DFT results

Crystal	Symmetry	Case	Functional	Remark	Result	expt.
layered hexagonal phase of Al₀.₆₇Sc₀.₃₃N with a lanthanum cation fraction of 16.7%, constrained to stay flat	-	stress-free, one quasi-random Al24Sc16La8N48 cell	LDA	not checked against measurements	lattice constant a 3.592 Å; lattice constant c 4.422 Å	-
Cd-doped rocksalt ZnO with 33.3% of the cation sites substituted	-	stress-free, one quasi-random Zn32Cd16O48 cell	r²SCAN+rVV10	not checked against measurements	lattice constant a 4.417 Å	-
half-Heusler MgPtSb	-	-	RPBE	-	lattice constant a 6.406 Å	a = 6.263 Å (filled zincblende type)
polar orthorhombic Hf₀.₅Zr₀.₅O₂ with Ti substituting for 6.25% of the cations	-	(001) film at -2% biaxial strain, one quasi-random Hf15Zr15Ti2O64 cell	r²SCAN	not checked against measurements	lattice constant a 5.160 Å; lattice constant b 4.930 Å; lattice constant c 5.125 Å	-
B19 AuCd	-	-	r²SCAN	-	lattice constant a 4.7929 Å; lattice constant b 3.1904 Å; lattice constant c 4.9176 Å	a = 4.766, b = 3.151, c = 4.859 Å (on the paper's own axes)
anatase-type TiO₂ containing 2 interstitial Li and 2 Ti-site Y for every 8 formula units	-	lowest arrangement found, stress-free, space group P-1, the ideal anatase cell's axes a ≤ b	LDA	not checked against measurements; the anatase cell is partly reconstructed	lattice constant a 3.626 Å; lattice constant b 3.798 Å; lattice constant c 10.724 Å; volume per formula unit 36.41 Å³; largest deviation of a cell angle from 90° 9.6 degrees	-
wurtzite-structure GaN with 8.33% of its cation sites occupied by Lu	-	(0001) film at +2% biaxial strain, one quasi-random Ga44Lu4N48 cell	r²SCAN+rVV10	not checked against measurements	lattice constant a 3.286 Å; lattice constant c 5.138 Å	-
CaPtAl	Pnma, orthorhombic	axes b < a < c	r²SCAN	-	lattice constant a 7.168 Å; lattice constant b 4.274 Å; lattice constant c 7.799 Å	a = 7.158, b = 4.285, c = 7.754 Å (293 K, diffraction, on the paper's own axes)
wurtzite Al₀.₇₅Sc₀.₂₅N with titanium substituted on 12.5% of cation sites and a compensating cation-vacancy concentration of 4.17% of cation sites	-	stress-free, one quasi-random Al28Sc12Ti6N48 cell	HSE06	not checked against measurements	lattice constant a 3.301 Å; lattice constant c 4.771 Å	-
layered hexagonal (held flat) AlN with La on 16.7% of the cation sites	-	clamped to the wurtzite phase's (0001) plane at 0% biaxial strain, one quasi-random Al40La8N48 cell	r²SCAN+rVV10	not checked against measurements	lattice constant a 3.245 Å; lattice constant c 5.201 Å	-
(Pb, Ta) co-doped anatase TiO₂ (1 Pb_Ti + 2 Ta_Ti in 8 f.u.)	-	lowest arrangement found, stress-free, space group P2, the ideal anatase cell's axes a ≤ b	r²SCAN+rVV10	not checked against measurements	lattice constant a 3.803 Å; lattice constant b 3.803 Å; lattice constant c 10.823 Å; volume per formula unit 39.12 Å³; largest deviation of a cell angle from 90° 1.3 degrees	-
Lu-doped rocksalt AlN with 41.7% of the cation sites substituted	-	stress-free, one quasi-random Al28Lu20N48 cell	LDA	not checked against measurements	lattice constant a 4.355 Å	-
layered hexagonal phase of GaN containing calcium at 12.5% and silicon at 12.5% of the cation sites, constrained to stay flat	-	stress-free, one quasi-random Ga36Ca6Si6N48 cell	r²SCAN+rVV10	not checked against measurements	lattice constant a 3.379 Å; lattice constant c 4.589 Å	-
anatase TiO2 with 4 Zr for Ti in 8 formula units	-	one quasi-random cell, stress-free, space group P21, the ideal anatase cell's axes a ≤ b	r²SCAN+rVV10	not checked against measurements	lattice constant a 3.890 Å; lattice constant b 3.890 Å; lattice constant c 10.142 Å; volume per formula unit 38.36 Å³; largest deviation of a cell angle from 90° 0.6 degrees	-
oxygen-deficient Al-doped rutile TiO₂ (2 Ti-site Al and 1 O vacancy in 16 f.u.)	-	lowest arrangement found, (110) film at 0% biaxial strain, space group Fmm2, the ideal rutile cell's axes a ≤ b	LDA	not checked against measurements; for one orientation of the dopants	lattice constant a 4.536 Å; lattice constant b 4.536 Å; lattice constant c 2.912 Å; volume per formula unit 29.96 Å³; largest deviation of a cell angle from 90° 1.1 degrees	-
layered hexagonal phase of Al₀.₆₇Sc₀.₃₃N with a gadolinium cation fraction of 4.17%, constrained to stay flat	-	stress-free, one quasi-random Al30Sc16Gd2N48 cell	GGA-PBEsol	not checked against measurements	lattice constant a 3.462 Å; lattice constant c 4.330 Å	-
AlN (wurtzite), Ca content 8.33% and Ge content 8.33% of cation sites	-	stress-free, one quasi-random Al40Ca4Ge4N48 cell	GGA-PBEsol	not checked against measurements	lattice constant a 3.165 Å; lattice constant c 5.067 Å	-
polar Pca2₁ HfO₂ with cation-site Nb and anion-site N fractions of 12.5% and 6.25% respectively	-	stress-free, one quasi-random Hf28Nb4O60N4 cell	LDA	not checked against measurements	lattice constant a 5.173 Å; lattice constant b 4.960 Å; lattice constant c 4.991 Å	-
wurtzite-structure GaN with 8.33% of its cation sites occupied by Sb	-	stress-free, one quasi-random Ga44Sb4N48 cell	r²SCAN+rVV10	not checked against measurements	lattice constant a 3.217 Å; lattice constant c 5.241 Å	-
wurtzite AlN with Mg on 6.25% of the cation sites and Mo on 2.08% of the cation sites	-	stress-free, one quasi-random Al44Mg3MoN48 cell	r²SCAN	not checked against measurements	lattice constant a 3.133 Å; lattice constant c 4.993 Å	-
La,Sc-codoped polar orthorhombic (Pca2_1) Hf₀.₅Zr₀.₅O₂ with La on 6.25% and Sc on 6.25% of the cation sites and compensating vacancies on 3.12% of the O sites	-	stress-free, one quasi-random Hf14Zr14La2Sc2O62 cell	HSE06	not checked against measurements; the polar phase is strongly distorted	lattice constant a 5.248 Å; lattice constant b 5.085 Å; lattice constant c 5.132 Å	-
Ba	Cmcm	axes a < c < b	GGA-PBEsol	the structure isn't fully relaxed; the lattice has imaginary phonons at 295 K in one or more functionals	lattice constant a 4.343 Å; lattice constant b 7.522 Å; lattice constant c 7.098 Å	-
rock-salt MgO with 4 Be for Mg in 16 formula units	-	one quasi-random cell, (111) film clamped to the lattice of NbN, space group P1, pseudocubic axes a ≤ b ≤ c	GGA-PBEsol	not checked against measurements; the rock-salt cell is probably only metastable; the rock-salt cell is far from its ideal form; for one orientation of the dopants	lattice constant a 4.255 Å; lattice constant b 4.272 Å; lattice constant c 4.460 Å; volume per formula unit 20.18 Å³; largest deviation of a cell angle from 90° 4.9 degrees	-
perovskite polymorph of CaHfO₃	-	(001) film at +3% biaxial strain, space group P21/m, pseudocubic axes a ≤ b	LDA	not checked against measurements	lattice constant a 4.056 Å; lattice constant b 4.056 Å; lattice constant c 3.875 Å; volume per formula unit 63.69 Å³; mean bond angle at the anions that join octahedra 146.1 degrees; largest deviation of a cell angle from 90° 2.1 degrees	-